DFT results

Within PET-OMat-S (machine-learned potential), trigonal VTa [#164] is found to have a volume of 16.5 Å³ per atom. A two-dimensional crystal of WReS₃Se was studied in PBE, where its density of states within about 0.2 eV of the Fermi level equals 0.528 states/eV per atom. Within LDA, Sr2AsF [P4/mmm] (-3% biaxial strain in the (001) plane, other dimensions held) is found to have a calculated band gap of 0.00 eV. Within SevenNet-l3i5 (machine-learned potential), tetragonal Sr₂ZrHfO₆ [#123] is found to have a volume of 14.5 Å³ per atom. Within PBE, orthorhombic Ru₃Rh₂NiAl₆ [#71] is found to have a longest distance from Rh to its first shell of neighbours of 2.587 Å. SnZn2O3 [P3m1] was studied in r2SCAN (remark: doubtful: the gap is so narrow that the bands may be inverted), where its mean electron effective mass equals 0.55 electron masses. orthorhombic BN [#42] (under biaxial strain of +2.4% in the (010) plane) was studied in GW (G0W0@PBE), where its calculated smallest direct gap equals 5.969 eV. When BN (hexagonal layered, P63/mmc) is measured, the smallest direct gap is 6.36 eV (film, 300 K, photocurrent excitation spectroscopy). Within PET-OMat-S (machine-learned potential), monoclinic In₂GaBSb₄ [#6] is found to have a formation energy of 0.11 eV per atom. Within revPBE, rhombohedral Li₄AuInGe₂ [#166] is found to have a density of states within about 0.2 eV of the Fermi level of 0.310 states/eV per atom. tetragonal TiNbO₄ [#119] (+4.5% [001] uniaxial strain) was studied in PBEsol, where its lattice constant a equals 3.852 Å, its lattice constant c equals 10.00 Å, its density equals 4.582 g/cm³, its mean distance to the nearest neighbour equals 1.980 Å, its shortest distance from Nb to its first shell of neighbours equals 1.979 Å and its longest distance from Nb to its first shell of neighbours equals 2.034 Å. Within LDA (VWN), trigonal ScGe₂SbTe₅ [#156] (-0.5% [11-20] uniaxial strain) is found to have a calculated smallest direct gap of 0.432 eV. LiOsO3 [R-3c] was studied in SevenNet-l3i5 (machine-learned potential), where its shear modulus (Hill average) equals 71.92 GPa, its Young's modulus (Hill average) equals 188.0 GPa, its elastic constant C11 equals 291.8 GPa, its elastic constant C12 equals 124.6 GPa, its elastic constant C13 equals 119.0 GPa and its elastic constant C33 equals 189.8 GPa. VGe3 [Pm-3n] (+1.6% uniaxial strain along [111]) was studied in PBEsol, where its density of states within about 0.2 eV of the Fermi level equals 0.578 states/eV per atom, its spin polarisation near the Fermi level equals -36.43 %, its largest spin moment on one atom equals 1.395 μB, its energy relative to the unstrained cell equals -0.038 meV/atom and its uniaxial stress, positive in tension equals -0.165 GPa. Within PBE+U, hexagonal Cs₆NiO₄ [#186] is found to have a net magnetic moment of 0.18 μB per atom. Within PBE, monoclinic In₃Ga₃As₅Sb [#6] (under +0.75% shear between [001] and [010]) is found to have a mean distance to the nearest neighbour of 2.569 Å, a shortest distance from Ga to its first shell of neighbours of 2.502 Å and a longest distance from Ga to its first shell of neighbours of 2.641 Å. Within r2SCAN, orthorhombic SnPbGe₂ [#25] is found to have a density of states within about 0.2 eV of the Fermi level of 0.444 states/eV per atom and a mean Fermi velocity of 9.627 10⁵ m/s. tetragonal PbTiO₃ was studied in PBEsol (remark: doubtful), where its mean electron effective mass equals 0.80 electron masses. Within rigid-ion Morse (force field), Zr6SiGeO16 [C2] (remark: without LO-TO splitting) is found to have a highest zone-center phonon frequency of 932 cm⁻¹. L12 CuNi₃ was studied in EAM (force field), where its volume equals 11.1 Å³ per atom. Within PBE, rhombohedral ordered Sc₀.₆Al₀.₄N [#166] (under biaxial strain of +0.8% in the (0001) plane) is found to have a lattice constant a of 3.111 Å, a lattice constant c of 37.38 Å, a density of 4.116 g/cm³, a mean distance to the nearest neighbour of 2.166 Å, a shortest distance from Al to its first shell of neighbours of 2.123 Å and a longest distance from Al to its first shell of neighbours of 2.125 Å. tetragonal In₂GaPSb₂ [#119] (-2% [001] uniaxial strain) was studied in r2SCAN, where its energy relative to the unstrained cell equals 1.970 meV/atom and its uniaxial stress, positive in tension equals -1.044 GPa. Within PBE, cubic Sr₂ZrTiO₆ [#225] is found to have a formation energy of -3.21 eV per atom. orthorhombic Er₃CrGe₂ [#62] was studied in PBE, where its lattice constant a equals 11.50 Å, its lattice constant b equals 4.316 Å and its lattice constant c equals 10.68 Å. ilmenite-type MnNiO₃ [#148] was studied in r2SCAN, where its largest spin moment on one atom equals 2.700 μB. Experiment gives it an ordered moment of 2.2 μB (for Mn, neutron diffraction). Within revPBE, vacancy-ordered double perovskite Rb2WCl6 [Fm-3m] (-3% biaxial strain in the (111) plane) is found to have a density of states within about 0.2 eV of the Fermi level of 1.404 states/eV per atom. Within PBEsol, monoclinic Si₂GeN₄ [#11] (under biaxial strain of -1.2% in the (100) plane) is found to have a hole mass (harmonic mean over directions) of 1.193 m_e, an energy relative to the unstrained cell of 4.533 meV/atom and a mean in-plane stress, positive in tension of -5.424 GPa. Within AM05, monoclinic Ti₃TaSi₈ [#8] (+1.2% [010] uniaxial strain) is found to have a density of states within about 0.4 eV of the Fermi level of 0.331 states/eV per atom. Within PET-OMAD-S (machine-learned potential), orthorhombic ZrTaSi₄ [#22] is found to have a bulk modulus of 149 GPa. Within PET-OMat-S (machine-learned potential), hexagonal WC [#186] is found to have a lowest optical phonon at the zone centre (negative if imaginary) of 16.81 cm⁻¹. Within GFN1-xTB (tight binding), tetragonal ordered AlP₀.₅As₀.₅ [#115] is found to have a shear modulus (Hill average) of 33.45 GPa, a Young's modulus (Hill average) of 86.40 GPa, an elastic constant C11 of 122.2 GPa, an elastic constant C12 of 31.47 GPa, an elastic constant C13 of 54.08 GPa and an elastic constant C33 of 97.69 GPa. rutile GeO2 [P42/mnm] (-3.6% uniaxial strain along [001], other dimensions held) was studied in rigid-ion Morse (force field), where its lowest optical phonon at the zone centre (negative if imaginary) equals 238.4 cm⁻¹. Within PBE+D3, tetragonal CdAs₂ [#98] (under biaxial strain of +1% in the (001) plane) is found to have a calculated smallest direct gap of 0.913 eV.